{"formula": "Bi1 Cd1 In1 Te1", "sg": "P2/m", "xc": "r2SCAN+rVV10", "ΔEf [eV/atom]": -0.2}
{"formula": "Ga1 In1 S1", "sg": "Cmcm", "xc": "r2SCAN+rVV10", "ΔEf [eV/atom]": -0.4}
{"formula": "Al3Sn2F17", "sg": "Cm", "xc": "DFT-r2SCAN", "computed band-gap energy [eV]": 4.9}
{"formula": "Bi1 Ga1 In1 Sb1", "sg": "R3m", "xc": "HSE06 with spin-orbit coupling", "energy gap Eg from HSE06 with spin-orbit interaction [eV]": 0.00}
{"formula": "LiRuGe", "sg": "Cmcm", "xc": "r2SCAN+DMFT at 600 K with a fixed double counting, paramagnetic", "gap in the paramagnetic DMFT spectral function [eV]": 0.0, "m*/m_band (DMFT)": 1.11, "electronic specific heat coefficient γ per formula unit from dynamical mean-field theory [mJ/(mol K²)]": 2.3, "maximum root-mean-square z component of the instantaneous local moment in DMFT [Bohr magnetons]": 1.42, "largest screened local moment along one axis from paramagnetic DMFT [Bohr magnetons]": 0.06}
{"formula": "Co1 Cu1 F6 Rb1", "sg": "P1", "xc": "r2SCAN+U", "remark": "not an altermagnet", "maximum spin polarization of the current over all directions [%]": 0.00, "largest altermagnetic splitting between spin-up and spin-down bands [eV]": 0.00, "mean altermagnetic band splitting [eV]": 0.000}
{"formula": "C1 Cr1 Ni1", "sg": "Pc", "xc": "DFT-r2SCAN", "V/N [A^3/atom]": 10}
{"formula": "silver indium disulfide (AgInS₂)", "sg": "P3m1", "xc": "DFT-r2SCAN", "crystallographic density Dx [g/cm³]": 5.49, "E_hull (compound itself excluded from the hull) [meV/atom]": 30, "cohesive energy Ec [eV/atom]": 3.34, "expt.": "AgInS2 (chalcopyrite, I-42d): density = 5 g/cm³ (X-ray)"}
{"formula": "NiTeO4", "sg": "Pnc2", "xc": "r2SCAN+U", "rigidity modulus [GPa]": 96, "E [GPa]": 241}
{"formula": "SrF2", "sg": "Pnma", "xc": "DFT-r2SCAN", "V/N [A^3/atom]": 15, "expt.": "SrF2 (Fm-3m): volume = 15.54 Å³/atom (diffraction)"}
{"formula": "Al4 Ge3 Ni3", "sg": "Im-3m", "xc": "DFT-r2SCAN", "V/N [A^3/atom]": 15}
{"formula": "Fe1 Te1 Ti1", "sg": "F-43m", "xc": "DFT-r2SCAN", "V/N [A^3/atom]": 17}
{"formula": "La2 Na2 O12 Ti1 V3", "sg": "R32", "xc": "DFT-r2SCAN", "ΔEf [eV/atom]": -3.0}
{"formula": "II-Ni₄Nb₂O₉", "xc": "r2SCAN+U", "V/N [A^3/atom]": 11, "expt.": "volume = 10.57 Å³/atom (diffraction)"}
{"formula": "Ca3 La2 N4", "sg": "Cm", "xc": "DFT-r2SCAN", "ΔEf [eV/atom]": -1.1}
{"formula": "Pb1 Si3 Tl5", "sg": "P-3m1", "xc": "DFT-r2SCAN", "net spin moment [μB per atom]": 0.0}
{"formula": "La2SnSb", "sg": "Cmcm", "xc": "r2SCAN+rVV10", "ΔEf [eV/atom]": -1.2}
{"formula": "Bi1 Co1 Ge1 O5", "sg": "Pbam", "xc": "r2SCAN+U+rVV10", "net spin moment [μB per atom]": 0.0}
{"formula": "tripotassium orthovanadate (K₃VO₄)", "sg": "I-42m", "xc": "G0W0@r2SCAN", "computed Eg,dir − Eg (G0W0, no excitonic effects) [eV]": 0.22}
{"formula": "Ag3RuCl6", "sg": "R3", "xc": "r2SCAN+rVV10", "ΔEf [eV/atom]": -0.7}
{"formula": "Li3NiScVMo2O8", "sg": "C222", "xc": "r2SCAN+U", "ΔEf [eV/atom]": -2.3}
{"formula": "Ge2 P2 Zn1", "sg": "P1", "xc": "r2SCAN+rVV10", "net spin moment [μB per atom]": 0.0}
{"formula": "CsK₄BaMg₈Ga₈(NO)F₄₈·2H₂O (1-10) surface", "sg": "P1", "xc": "DFT-r2SCAN", "remark": "may be polar", "surface energy γ [J m⁻²]": 0.6}
{"formula": "TiCrGe", "sg": "P-62m", "xc": "DFT-r2SCAN", "bulk modulus B [GPa]": 119}